{"formula": "TiMo", "sg": "Pm-3m", "xc": "EAM (force field)", "V/N [Å3/atom]": 16}
{"formula": "AuCu2I3", "sg": "P3m1, No. 156", "xc": "DFT (LDA)", "V/N [Å3/atom]": 27}
{"formula": "Li8TiO6", "sg": "R-3, No. 148", "case": "P = 9 GPa", "xc": "MACE-MPA-0 (machine-learned potential)", "V/N [Å3/atom]": 8}
{"formula": "Hf5Al2C3", "sg": "R-3m", "case": "+1.5% biaxial strain in the (0001) plane", "xc": "DFT (PBE)", "V/N [Å3/atom]": 16}
{"formula": "Cs2NaLaF6", "sg": "Fm-3m, No. 225", "xc": "PET-MAD-S 1.6 (machine-learned potential)", "V/N [Å3/atom]": 20}
{"formula": "BaCaTi2O6", "sg": "P4mm, No. 99", "xc": "rigid-ion Morse (force field)", "remark": "doubtful: it relaxed to a cell whose proportions differ from the given one's by over 8%", "V/N [Å3/atom]": 12}
{"formula": "Cu4BiAs3S4", "sg": "Pm", "xc": "DFT (PBEsol)", "V/N [Å3/atom]": 20}
{"formula": "AgCuS", "sg": "P4/nmm, No. 129", "case": "P = 4 GPa", "xc": "DFT (PBEsol)", "V/N [Å3/atom]": 15, "experiment": "AgCuS (Pmc21) at ambient pressure: volume = 17.63 Å³/atom (120 K, diffraction)"}
{"formula": "rhombohedral CdSnO3", "case": "+3% (10-10) biaxial strain", "xc": "MACE-MPA-0+D3(BJ) (machine-learned potential)", "V/N [Å3/atom]": 14}
{"formula": "Si8CGe7", "sg": "Amm2, No. 38", "case": "+1% strain applied along the [100] axis", "xc": "DFT (r2SCAN)", "V/N [Å3/atom]": 20}
{"formula": "K5CuSb2", "sg": "R-3m", "case": "-1.2% biaxial strain in the (0001) plane", "xc": "DFT (LDA)", "V/N [Å3/atom]": 32}
{"formula": "CdSnO2", "sg": "P4mm", "case": "at 4.5 GPa", "xc": "DFT (LDA)", "V/N [Å3/atom]": 15}